Calculated properties

Formula	Space group	System	Functional	Remark	Result	expt.
Ga5P3Te3	Pmm2, orthorhombic	-	r2SCAN meta-GGA	-	bulk modulus 56 GPa	-
Ta3WS8	Imm2	-	r²SCAN+rVV10	-	volume 19 Å³/atom	-
Ba2InSbSe5	Cmc21	-	HSE06 hybrid DFT	-	theoretical least direct gap 2.03 eV; theoretical band gap with spin-orbit coupling 1.45 eV	band gap 1.92 eV (powder)
wurtzite boron phosphide	P63mc, hexagonal	-	r²SCAN+rVV10	-	volume 12 Å³/atom	BP (F-43m): volume 11.77 Å³/atom (diffraction)
Cr2Y2O7	I41/a, tetragonal	-	r²SCAN+U, with HSE06's ε∞	-	static permittivity 43	-
Co3Fe2Si	Cmmm, orthorhombic	-	r2SCAN meta-GGA	-	largest atomic moment 3.11 μB; magnetisation 1.86 T; size of the spin polarisation at Fermi level 2 %; lead of parallel spins over the best other order 165 meV per magnetic atom	-
AlPdSc2	Fm-3m, cubic	(3 3 1) facet	r2SCAN meta-GGA	-	work function 3.6 eV	-
HgAg2GeTeS3	Cm, monoclinic	-	r²SCAN+rVV10, harmonic	-	root-mean-square displacement of Ge along one axis at 298 K by r2SCAN with dispersion forces 0.1214 Å	-
Ga2Mg2SrN4	P4/m, tetragonal	(1 3 0) facet	r2SCAN meta-GGA	-	surface energy 1.3 J/m2	-
ZnZr2	I4/mmm, tetragonal	(1 1 2) facet	r2SCAN meta-GGA	-	work function 3.8 eV	-
BiTaO4	Pnna	-	r2SCAN meta-GGA	-	bulk modulus 105 GPa	-
Al2Ni6Gd3	Im-3m, cubic	(1 1 0) facet	r2SCAN meta-GGA	-	surface energy 1.4 J/m2	-
Cd4BeTe5	I-4	-	Boltzmann equation in r²SCAN	-	share of the lattice thermal conductivity that is tunnelling between modes at 300 K by the Boltzmann equation in r2SCAN 2.21 %; ratio of the best direction's lattice thermal conductivity to the worst's at 300 K by the Boltzmann equation in r2SCAN 1.15; lattice thermal conductivity in its worst direction at 300 K by the Boltzmann equation in r2SCAN 3.54 W/(m K); mean width of the phonons, as a share of their frequency, at 300 K by the Boltzmann equation in r2SCAN 1.35 %; mean lattice thermal conductivity in r2SCAN at 300 K 3.9 W/(m K)	-
Sn2Cd2As3P	C2, monoclinic	-	r²SCAN+rVV10	-	lattice thermal conductivity along a at 300 K by the Boltzmann equation in r2SCAN 8.61 W/(m K); lattice thermal conductivity along b at 300 K by the Boltzmann equation in r2SCAN 8.38 W/(m K); lattice thermal conductivity along c at 300 K by the Boltzmann equation in r2SCAN 7.95 W/(m K); free path beyond which half of the heat is carried at 300 K by the Boltzmann equation in r2SCAN 246.3 nm; mean lattice thermal conductivity with one isotope of each element at 300 K by the Boltzmann equation in r2SCAN 8.44 W/(m K); share of the heat-carrying phonons' scattering that is by four-phonon collisions at 300 K by the Boltzmann equation in r2SCAN 19.0 %	-
Co2Al	P-3m1	-	r2SCAN meta-GGA	-	volume 11 Å³/atom	-
GdAuTe2	P-421m	-	r²SCAN+rVV10	the magnetic order is undecided	net moment 0.0 μB/atom	-
SnCoTh	P-62m, hexagonal	-	r²SCAN+rVV10	-	shear modulus 55 GPa; Young's modulus 143 GPa	-
NiZr2Si	P21/m, monoclinic	(1 0 0) facet, non-spin-polarized	r2SCAN meta-GGA	-	work function 3.4 eV	-
FeMn2B2	P4/mbm, tetragonal	-	r2SCAN meta-GGA	-	volume 9 Å³/atom	-
NiMnSc2O6	P21/c	-	r2SCAN meta-GGA	without scattering by spins	lattice thermal conductivity along a at 300 K by the Boltzmann equation in r2SCAN 4.84 W/(m K); lattice thermal conductivity along b at 300 K by the Boltzmann equation in r2SCAN 4.93 W/(m K); lattice thermal conductivity along c at 300 K by the Boltzmann equation in r2SCAN 4.42 W/(m K); mean lattice thermal conductivity with one isotope of each element at 300 K by the Boltzmann equation in r2SCAN 4.76 W/(m K); lattice thermal conductivity in its best direction at 300 K by the Boltzmann equation in r2SCAN 4.93 W/(m K)	-
InScTe2	R-3m, rhombohedral	-	HSE06 hybrid DFT	-	density 5.56 g/cm³; energy above competing phases 25 meV/atom	-
MgCdSe2	Pna21	temperature: 900, bands: hse06, carriers: electrons, doping: 19	r²SCAN's bands fitted to HSE06's (with spin-orbit coupling)	-	band gap of the bands used, in HSE06 with spin-orbit coupling 2.46 eV	-
MgIn2O4	Fd-3m	temperature: 300, grain: 50	Boltzmann equation in PET-MAD, on a structure that the potential relaxed and DFT didn't	-	mean lattice thermal conductivity at 300 K by the Boltzmann equation in a learned potential 24.49 W/(m K); lattice thermal conductivity in its best direction at 300 K by the Boltzmann equation in a learned potential 24.49 W/(m K); lattice thermal conductivity in its worst direction at 300 K by the Boltzmann equation in a learned potential 24.49 W/(m K); ratio of the best direction's lattice thermal conductivity to the worst's at 300 K by the Boltzmann equation in a learned potential 1.00; mean lattice thermal conductivity with one isotope of each element at 300 K by the Boltzmann equation in a learned potential 24.60 W/(m K); mean width of the phonons, as a share of their frequency, at 300 K by the Boltzmann equation in a learned potential 1.21 %	-
WGdBa2O6	Fm-3m, cubic	-	r2SCAN meta-GGA	the magnetic order is undecided	net moment 0.8 μB/atom	-
SrV4O10	P-1	-	r²SCAN+DMFT at 600 K with no U on the anions	-	photon energy at which an insulator's absorption reaches 5 per μm by DMFT 1.1 eV; solar absorptance of a 200 nm film by DMFT 60 %; absorption coefficient at 633 nm by DMFT 7.4 per μm; reflectance at 633 nm by DMFT 15 %	-
SnS (tin monosulfide)	Pnma, orthorhombic	temperature: 300	Boltzmann equation in PET-OMAD, on a structure that the potential relaxed and DFT didn't	-	share of the lattice thermal conductivity that is tunnelling between modes at 300 K by the Boltzmann equation in a learned potential 8.58 %; share of the heat-carrying phonons' scattering that is by four-phonon collisions at 300 K by the Boltzmann equation in a learned potential 10.6 %; free path beyond which half of the heat is carried at 300 K by the Boltzmann equation in a learned potential 5.9 nm; lattice thermal conductivity along a at 300 K by the Boltzmann equation in a learned potential 1.07 W/(m K); lattice thermal conductivity along b at 300 K by the Boltzmann equation in a learned potential 2.35 W/(m K); lattice thermal conductivity along c at 300 K by the Boltzmann equation in a learned potential 1.83 W/(m K)	thermal conductivity 2.42 W/(m K) (single crystal, 300 K, light flash and DSC), thermal conductivity 1.23 W/(m K) (polycrystal, 295 K, less the electrons' part, laser flash)
Cs2Te3	Cmc21, orthorhombic	(0 1 1) facet	r²SCAN+rVV10	-	surface energy 0.3 J/m2	-
Ni8Fe	I4/mmm, tetragonal	-	r2SCAN meta-GGA	-	shear modulus 108 GPa; Young's modulus 279 GPa	-
CdMgTeS	P3m1, trigonal	-	derived from AMSET without the carriers' screening of phonons (r²SCAN's bands fitted to HSE06's, with spin-orbit coupling), and from the phonons' Boltzmann equation (r²SCAN+rVV10)	-	peak figure of merit with holes at 900 K for the lattice scaled from 300 K 0.275	-
YPt3Ge	P4mm	-	the Boltzmann equation for a metal (r²SCAN, scaled by Ziman's formula, with PBEsol's spin-orbit correction)	-	phonon-limited resistivity at 77 K by Ziman's formula in r2SCAN, with any correction for spin-orbit coupling 4.24 μΩ cm	-
SnSc2P	P63/mmc, hexagonal	temperature: 300	self-consistent phonons (a learned potential corrected by r²SCAN, on DFT's structure as the potential relaxed it when warm)	-	lowest static frequency in the superlattice at 300 K by SCPH in a potential corrected to r2SCAN 28 cm⁻¹; static frequency of the softest mode that doubles the cell at 300 K by SCPH in a potential corrected to r2SCAN 38 cm⁻¹; static frequency of the lowest optical mode at Γ at 300 K by SCPH in a potential corrected to r2SCAN 61 cm⁻¹; anharmonicity σ, with zero-point motion, at 300 K by SCPH in a potential corrected to r2SCAN 0.24; volume at 300 K by SCPH in a potential corrected to r2SCAN 21.97 Å³ per atom; vibrational free energy at 300 K by SCPH in a potential corrected to r2SCAN -11.1 meV per atom	-
ordered HgSe0.5S0.5	P-4m2, tetragonal	-	r2SCAN meta-GGA	-	volume 28 Å³/atom	-